HSE06 predicts that Pb2Sn2Se2TeS [Cm] (+1.6% uniaxial strain along [010]) has a volume of 29.4 Å³/atom.
SCAN predicts that MgLa2Y [P4mm] (+0.8% biaxial strain in the (001) plane) has a volume of 32.6 Å³/atom.
PBEsol predicts that Ti4W3Al [#47] has a volume of 15.6 Å³/atom.
optB86b-vdW gives MoCoAl5 [#123] a volume of 14.9 Å³/atom.
PBEsol+D3 predicts that ordered In0.5Al0.5N [#115] (at 1.5 GPa) has a volume of 12.7 Å³/atom.
r2SCAN+SOC gives TaNbMoP3 [#146] a volume of 15.4 Å³/atom.
PET-OMat-S (machine-learned potential) predicts that NbW [#227] (-2% uniaxial strain along [001]) has a volume of 17.0 Å³/atom.
HISS gives CuSc2ZrO [#123] a volume of 16.3 Å³/atom.
r2SCAN+rVV10 predicts that Rh10NiPt [#139] has a volume of 13.5 Å³/atom.
r2SCAN+rVV10 gives LaCu2InO4 [#164] a volume of 15.9 Å³/atom.
rev-vdW-DF2 gives SrSnN2 [I-42d] a volume of 17.4 Å³/atom.
r2SCAN gives MgY2 [#123] a volume of 29.8 Å³/atom.
OFR2 gives Ru3Ir [#25] a volume of 13.6 Å³/atom.
r2SCAN gives Ti3NbPd8 [#71] a volume of 15.4 Å³/atom.
PBEsol gives Sc3Ni2Zn [#123] a volume of 16.1 Å³/atom.
r2SCAN+rVV10 gives ScZrTaO6 [P42nm] (-2.4% biaxial strain in the (001) plane) a volume of 11.7 Å³/atom.
PBEsol predicts that Ta2VCN2 [#8] has a volume of 10.1 Å³/atom.
HSE06 predicts that Pb4CdS4Se [R3m] has a volume of 25.8 Å³/atom.
r2SCAN+rVV10 predicts that yttrium pyrosilicate (Y2Si2O7) [#227] has a volume of 10.0 Å³/atom. In the lab, Y2Si2O7 (C2/m) shows a volume of 12.92 Å³/atom (280 K, diffraction).
HSE06 gives Lu3HfPd4 [Cm] a volume of 20.5 Å³/atom.
r2SCAN+rVV10 gives PdSe2F [C2221] a volume of 18.7 Å³/atom.
PET-OMat-S+D3(BJ) (machine-learned potential) gives ordered CdS0.5Se0.5 [#26] a volume of 26.9 Å³/atom.
BEEF-vdW gives ordered In0.5Ga0.25Al0.25Sb [#156] a volume of 33.9 Å³/atom.
PET-MAD-S 1.6 (machine-learned potential) gives Sc3MgAg2 [#123] a volume of 21.0 Å³/atom.